Calculated properties

niobium vanadium carbide NbV2C2 in R-3m, (11-20) surface plane, 6.0 Å thick; HSE03; average DOS within approximately ±0.2 eV of the Fermi level: 0.638 states/eV per atom
CdK2GeSe4 in I-42m; r²SCAN; calculated band gap: 2.15 eV
RaCd2P2 in P-3m1, (11-20) surface, 8.8 Å film; N12-SX; calculated Eg (direct): 1.314 eV
indium tin sulfide In2SnS5 in P1, Al_In center (site 1 of 2), 1 out of 8; PBEsol; substitution energy: -1.21 eV
Al2In3N4As in Cm, B_Al center (next to 1 N), 1 out of 6; PBEsol; average DOS within approximately ±0.4 eV of the Fermi level: 0.057 states/eV per atom
Ag2V3S6Te in P-62m, N substituting for S (4-fold site), 16.7% N; HSE06; average DOS within approximately ±0.4 eV of the Fermi level: 0.294 states/eV per atom
MgZnO2 in Pmma; GW (G0W0@r²SCAN); calculated Eg (direct): 5.162 eV; vs experiment: MgZnO2 (alloy, P63mc): band gap 4.5 eV (film)
NaTlO2 in I41/amd, (101) surface, 8.5 Å film; WC; calculated Eg (direct): 1.344 eV
magnesium copper vanadium oxide MgCu2V2O8 in C2/m, Nb_V center, 1 out of 4; BEEF-vdW (remark: not the ground state); average DOS within approximately ±0.4 eV of the Fermi level: 0.164 states/eV per atom; spin polarization near EF: -60.93 %; total spin moment ms of the cell: 3.912 μ_B; max. atomic spin moment ms: 0.538 μ_B
LaPt2AlSi in P4/nmm; WC; average DOS within approximately ±0.4 eV of the Fermi level: 0.675 states/eV per atom
ordered Cd0.25Zn0.75O(100) slab in I-42m, 7.0 Å thick; HSE06; calculated band gap: 1.51 eV; vs experiment: Cd0.25Zn0.75O (alloy, P63mc): band gap 2.46 eV (film, near-band-edge luminescence)
Sn2ZrHf3S4Se8 in Cm; r²SCAN+D3(BJ); volume per atom: 24.5 Å^3/atom
palmierite-type Nb2Ba3O8, Sn_Nb center, 1 out of 4; MGGAC; total spin moment ms of the cell: 1.032 μ_B; max. atomic spin moment ms: 0.260 μ_B
intermetallic Sr3LiAu2Sn3 in R32; HSE06; formation enthalpy: -0.67 eV atom⁻¹
Cu2Ca2AsSb in P-6m2, neutral As_i center, vs. pure elements, 24 atoms/cell; MACE-MPA-0 (machine-learned potential); formation energy: 1.26 eV
ZnMg7SeTe7 in Pmm2; r²SCAN; volume per atom: 32.1 Å^3/atom
Au4Cu in I4/mmm, (001) surface, 9.7 Å film; HSE06; calculated band gap: 0.00 eV
α-diplatinum silicide, Nb_Si center, 1 out of 8; r²SCAN; average DOS within approximately ±0.4 eV of the Fermi level: 0.279 states/eV per atom
SiP, Al substituting for Si in a sheet, 1 in 32; HSE06 (remark: doubtful); electron affinity (EA): 5.74 eV
CaMgAg5 in I-4m2, (100) surface, 7.1 Å film; r²SCAN; calculated band gap: 0.00 eV
RbAgC2 in P4/mmm; PET-OMat-S (machine-learned potential); volume per atom: 28.0 Å^3/atom
intermetallic Ba2Al3 in P-1, Zn_Al center (site 1 of 2), 1 out of 18; r²SCAN; cell length a: 6.907 Å; b: 6.909 Å; unit-cell edge length c: 7.742 Å; avg. dopant–NN distance (4 neighbors): 2.729 Å; atomic volume change ΔΩ/Ω0: -0.656 %
Ag2CaGeF8(010) slab in Cmmm, 11.4 Å thick; HSE06; electron affinity (EA): 3.66 eV
Ag2CuPTe4 in I-4, Pd substituting for Ag (site 2 of 2), 1 in 8; HSE06 (remark: doubtful: it includes the strain energy of another functional's geometry); substitution energy: 0.15 eV
cesium rubidium iron fluoride Cs2RbFeF6 in Fm-3m, (110) surface plane, 9.7 Å thick; PBEsol; electron affinity (EA): 3.99 eV
MoW3S4Te4 in Cm; HISS; calculated Eg (direct): 1.689 eV; harmonic average of the effective mass of holes over crystal directions: 0.904 m_0
barium nickel germanide BaNiGe in Pnma, (100) surface plane, 8.8 Å thick; PBEsol; average DOS within approximately ±0.2 eV of the Fermi level: 0.765 states/eV per atom
intermetallic Pt2AgGa2 in P4/mbm; PET-MAD-S 1.6 (machine-learned potential); volume per atom: 15.8 Å^3/atom
Cu2ZnGeTe4 in I-42m, Ga substituting for Cu, 1 in 8; PET-OMAD-S (machine-learned potential); substitution energy: 0.27 eV
magnesium cadmium zinc sulfide MgCd2Zn4S7 in Cm, Cl_S center (site 6 of 7), 1 out of 14; r²SCAN+D3(BJ)-ATM; substitution energy: 1.34 eV
SrCa2Zn2 in I4/mmm, Ni substituting for Zn, 10% Ni; r²SCAN; average DOS within approximately ±0.4 eV of the Fermi level: 0.852 states/eV per atom
intermetallic Nb4Ru5Zn in P4/mmm; vdW-DF3-opt2 (remark: doubtful: it includes the strain energy of another functional's geometry); formation enthalpy: -0.24 eV atom⁻¹